Simulation summary

Compound & Space group & Case & experimental value & Functional & Remark & Calculated energy band gap [eV] \\
\hline
Fe13Ge3 & Pm-3m & -3% uniaxial strain parallel to [111] & - & HSE06 & - & 0.0 \\
krypton (Kr) & P63/mmc & - & Kr (solid): band gap 11.6 eV (between occupied and unoccupied single-particle bands) & HSE06+D3 & - & 8.6 \\
CoRuCu10 & Pm & - & - & PBEsol & - & 0.0 \\
carbon diselenide (CSe2) & Pa-3 & - & - & HSE06+D3 & - & 3.5 \\
SrCrO2 & P4/mmm & (100) plane strained biaxially by +2%, remaining dimensions unchanged & - & HSE06 & - & 2.1 \\
Mn3Al5 & Cmmm & +1.5% biaxial strain in the (001) plane & - & AM05 & - & 0.0 \\
dimercury diiodide (HgI) & I4/mmm & under biaxial strain of -1% in the (001) plane & HgI (I4/mmm): band gap 2.37 eV (at 300 K, by optical absorption, on a single crystal) & HSE06+D3 & - & 2.5 \\
Ag2ZnAlTe4 & C2 & - & - & HSE06 & - & 0.0 \\
Ba2CoPtN & P4/mmm & at p = 2 GPa & - & HISS & - & 0.0 \\
C10H12Cl2AgN4O2 & P-1 & - & - & r2SCAN & doubtful: a missing or small moment may come from starting with too little spin, or none & 0.0 \\
C7H11NO5 & P-1 & -1% uniaxial strain parallel to [010] & - & rVV10 & - & 2.7 \\
trilithium tantalate (Li3TaO4) & Pmn21 & - & Li3TaO4 (alloy, Fm-3m): band gap 4.65 eV & PBEsol & - & 5.2 \\
La4IrRh3Au2 & Cm & +2.25% uniaxial strain parallel to [100] & - & vdW-DF3-opt1 & - & 0.0 \\
C18H12N2O2 & P-1 & - & C18H12N2O2 (P-1): optical gap 2.1 eV (film, UV-Vis absorption onset) & HSE06+D3(BJ) & - & 1.9 \\
hexagonal InGaO3 & P63/mmc & applied [1-100]–[0001] shear of +0.75% & unstrained InGaO3 (β-Ga2O3 type, C2/m): band gap 3.3 eV (approximate) & HSE06 & - & 3.3 \\
NbPd7 & Fm-3m & at p = 3 GPa & - & HSE06 & - & 0.0 \\
KCaSbCl6 & P312 & - & - & HSE06 & - & 4.5 \\
Al2B3P4As & R3m & (0001) plane strained biaxially by -3%, remaining dimensions unchanged & - & HSE06 & - & 0.5 \\
CdZnSSe & R3m & applied [1-100]–[0001] shear of +3.38% & Cd0.5Zn0.5S0.5Se0.5 (wurtzite, P63mc): band gap 2.45 eV (film, 300 K, optical transmission) & vdW-DF-C09 & - & 0.8 \\
ScV2B6 & P63/mmc & - & - & HSE06 & - & 0.0 \\
MgAg2GeTe4 & I-42m & - & - & HSE06 & - & 0.8 \\
BaFe4O7 & P63/m & - & - & HSE06 & not the ground state & 2.5 \\
Hg2Sn2SeTe3 & C2/m & - & - & r2SCAN & - & 0.0 \\
C28H20N2O4 & C2/c & - & - & DD-r2SCANH & - & 2.6 \\
wurtzite magnesium monosulfide & - & wurtzite-type initial configuration & - & HSE06 & - & 4.5 \\
Si5GeN8 & Cc & - & - & HSE06 & - & 5.8 \\
niobium monoarsenide (NbAs) & I41md & [110] axis strained by -2.25%, remaining dimensions unchanged & unstrained NbAs (I41md): band gap 0 eV (metallic, no gap) & HSE06 & - & 0.0 \\
Rb2PbHfSe4 & P-1 & ordered, space group P-1 & - & B3PW91 & - & 2.7 \\
Ti2FeIr2PdZnGa & I212121 & -1.2% uniaxial strain parallel to [100] & - & vdW-DF2 & - & 0.0 \\
Y3GeC & Pm-3m & - & - & HSE06 & - & 0.0 \\
C18H16Cl2N4Pd & P-1 & - & - & HSE06+D3 & - & 4.2 \\
CsCN5O2 & Cc & - & - & HSE06 & - & 4.5 \\